According to DFT-PBEsol, HgSc4P4Te (space group R3m, rhombohedral) has a mean atomic volume of 19.8 Å^3/atom.

According to DFT-PBEsol, Cs2HgSe2 (space group C2/m, monoclinic) (+1.2% (001) biaxial strain) has a mean atomic volume of 42.7 Å^3/atom. Measurements on unstrained Cs2HgSe2 (Pbam) find a volume of 39.83 Å³/atom (100 K, diffraction).

At the DFT-r2SCAN level, Ca2ZnSn (space group Fm-3m, cubic) shows a mean atomic volume of 26.6 Å^3/atom.

According to SevenNet-l3i5 (machine-learned potential), Au2GaSb2 (space group Cmc21, orthorhombic) has a mean atomic volume of 25.4 Å^3/atom.

According to r2SCAN+rVV10, Hf3Zr3PtLi (space group R3, rhombohedral) has a mean atomic volume of 20.2 Å^3/atom.

At the PET-OMat-S (machine-learned potential) level, Nb2Co4AlGa (space group P4/mmm, tetragonal) (P4/mmm ordered phase, 33% dissimilar pairs) shows a mean atomic volume of 13.0 Å^3/atom.

According to DFT-r2SCAN, TiMo8 (space group I4/mmm, tetragonal) has a mean atomic volume of 15.6 Å^3/atom.

At the DFT-r2SCAN level, MnCo2In3 (space group P4/mmm, tetragonal) shows a mean atomic volume of 16.1 Å^3/atom.

According to HSEsol, ZrCoGe2 (space group P4/nmm, tetragonal) has a mean atomic volume of 15.4 Å^3/atom.

According to DFT-HSE06, Rh2Cu7 (space group P-31m, trigonal) has a mean atomic volume of 12.4 Å^3/atom.

At the DFT-r2SCAN level, Hf4MgC2As (space group P-6m2) (-0.8% uniaxial strain along [0001]) shows a mean atomic volume of 16.9 Å^3/atom.

According to rVV10, 2H-VTe2 has a mean atomic volume of 26.8 Å^3/atom. Experiment gives VTe2 (C2/m) a volume of 24.47 Å³/atom (diffraction).

At the GFN1-xTB (tight binding) level, Ti4TaC5 (space group I4/m) (at 15 GPa) shows a mean atomic volume of 8.8 Å^3/atom.

According to DFT-r2SCAN, LiYbTe2 (space group Imma, orthorhombic) has a mean atomic volume of 27.6 Å^3/atom.

At the DFT-r2SCAN level, Mn4BC (space group P4/mbm) shows a mean atomic volume of 8.4 Å^3/atom.

At the Stillinger-Weber (force field) level, Cd2Hg3S2Se3 (space group Cm, monoclinic) (-1.2% (100) biaxial strain) shows a mean atomic volume of 26.4 Å^3/atom.